Calculated properties

SnGe2O6 (C2, #5) by GGA-PBEsol => average high-frequency dielectric constant 3.380, direction-averaged n(0) 1.838
ZrSeF2 (P4/mmm), Nb substituting for Zr, 1 in 8 by r²SCAN => substitutional energy 3.10 eV
GaIn2Sc2N5 (R3m, #160), nitrogen-site oxygen (next to 3 In and 3 Sc), 1 out of 20 by MACE-MPA-0 (machine-learned potential) => substitutional energy -3.00 eV
GaAlO3 (R-3) by GGA-PBE => unit-cell edge length a 4.934 Å, unit-cell parameter c 13.41 Å, calculated density 5.099 g cm⁻³, mean nearest-neighbour (NN) spacing 1.901 Å, minimum nearest-neighbour distance 1.892 Å
Sn4Ge2HfSiO16 (Fmmm, #69) by r²SCAN => hole conductivity effective mass (directional harmonic mean) 1.885 mₑ, alloy formation enthalpy from the Pmmm parent compounds Sn2GeSiO8 and Sn2GeHfO8 -28.95 meV per atom
HfSiC2 (Cm, #8), hafnium-site scandium (site 1 of 2), biaxially strained by -1.5% in the ordered crystal's own (11-20) plane, 1 out of 8 by GGA-PBEsol (remark: doubtful: it includes the strain energy of another functional's geometry) => substitutional energy 1.06 eV
(11-20)-oriented Al2AsSb surface (R3m, #160), 6.3 Å thick film by HSE06@PBE => valence band maximum below the vacuum level 5.39 eV
Zn3SeTe2 (P3m1), (11-20) surface, 4.3 Å film by HSE06@PBE => valence band maximum below the vacuum level 6.08 eV
Pb6SSe5 (C2/m, #12) by GGA-PBE (remark: doubtful) => effective mass of electrons 0.14 mₑ
TiNbO4 (Cmmm), (010) surface, 13.4 Å film by DFT-LDA => mean nearest-neighbour (NN) spacing 1.927 Å, separation of the film's two opposite outermost atomic planes 12.68 Å, minimum nearest-neighbour distance 1.810 Å
(10-10)-oriented In3Ni2 surface (P-3m1, #164), 3.8 Å thick film by GGA-PBE => mean nearest-neighbour (NN) spacing 2.508 Å, separation of the film's two opposite outermost atomic planes 2.897 Å, minimum nearest-neighbour distance 2.405 Å
Au2Ni3Fe3 (P2/m, #10) by DFT-LDA => magnetic moment 1.18 μB/atom
Pb3Bi2Sb4Te12, sheet by LAK (remark: doubtful: it includes the strain energy of another functional's geometry) => mixing energy relative to isostructural PbBi2Te4 and PbSb2Te4 sheets -1.320 meV per atom
Sn3TiS8 (R-3m, #166) by r2SCAN0 => calculated widest DOS gap near the Fermi level E_F 2.197 eV, calculated HOMO-LUMO gap 2.197 eV
alpha-potassium bifluoride by PET-MAD-S 1.6+D3(BJ) (machine-learned potential) => average volume per atom 13.0 Å^3/atom [experimental value: volume 13.68 Å³/atom (diffraction)]
platinum, (111)-oriented film, t ≈ 14 Å, outermost Pt atoms replaced with Ru by GGA-PBEsol => work function φ 5.38 eV
TiSiN2O (Cc) by GGA-PBEsol => Voigt–Reuss–Hill shear modulus 44.34 GPa, Young's modulus (Voigt–Reuss–Hill average) 117.0 GPa, ν_H 0.320, polycrystalline longitudinal sound velocity 7.692 km s⁻¹, polycrystalline shear wave velocity 3.960 km s⁻¹
(11-20)-oriented thallium arsenic selenide surface (R3m, #160), 14.6 Å thick film by GGA-PBEsol => EA 3.82 eV
Si2GeSn (P3m1, #156) by r²SCAN => average volume per atom 24.2 Å^3/atom
rutile molybdenum dioxide by PET-OMAD-S (machine-learned potential) => average volume per atom 10.8 Å^3/atom [experimental value: volume 11.02 Å³/atom (diffraction)]
Ti4GaC2Bi (P-6m2, #187), neutral missing gallium atom, vs. pure elements, 32 atoms/cell by MACE-MPA-0 (machine-learned potential) => formation enthalpy 2.21 eV
Si3GeC2O4 (C2), sheet, 2 layers by PBE+D3(BJ) => cleaving energy 0.40 J m⁻²
Ga3In2As4Sb (R3m, #160) by PET-OMAD-S (machine-learned potential) (remark: without LO-TO splitting) => highest Γ-point phonon frequency 253 cm-1
(010)-oriented Sc2InBN4 surface (Cm, #8), 5.2 Å thick film by GGA-PBEsol (remark: doubtful: the cells may differ in a second way, such as a distortion that only some of them made, so their differences needn't come from the stated change) => valence band maximum below the vacuum level 3.97 eV